Simulation summary

GGA-PBEsol run on ZnSiO3 (space group Amm2) finished: volume per atom = 13.0 Å^3/atom; vs experimental value: ZnSiO3 (C2/c): volume = 11.05 Å³/atom (diffraction)
HSE run on Sc2GeC (space group R3m) finished: volume per atom = 16.6 Å^3/atom
optPBE-vdW run on Hf2ZrS4Se2 (space group P3m1) finished: volume per atom = 24.3 Å^3/atom
r²SCAN run on ZrRuIrAl (space group F-43m) finished: volume per atom = 15.5 Å^3/atom
SevenNet-l3i5 (machine-learned potential) run on B19 TiNi (space group Pmma) (remark: doubtful: it relaxed to a cell whose proportions differ from the given one's by over 8%) finished: volume per atom = 13.4 Å^3/atom; vs experimental value: TiNi (P21/m): volume = 13.68 Å³/atom (diffraction)
GGA-PBEsol run on ordered Mg0.25Zn0.75Te (space group P-43m) finished: volume per atom = 29.2 Å^3/atom
WC run on CaTaNO2 (space group P4mm) finished: volume per atom = 13.1 Å^3/atom
LDA run on SbN2Se2 (space group C2/m) finished: volume per atom = 23.7 Å^3/atom
MS-PBEl run on MgZn2SeTe2 (space group P3m1), uniaxial strain ∥ [0001]: +1.2% finished: volume per atom = 28.7 Å^3/atom
MACE-MPA-0 (machine-learned potential) run on Mg5TiGa2 (space group C222) finished: volume per atom = 19.6 Å^3/atom
r²SCAN run on IrNi2Ge4 (space group R-3m) finished: volume per atom = 15.1 Å^3/atom
rigid-ion Morse (force field) run on Sr3Sc4O9 (space group R-3) finished: volume per atom = 14.0 Å^3/atom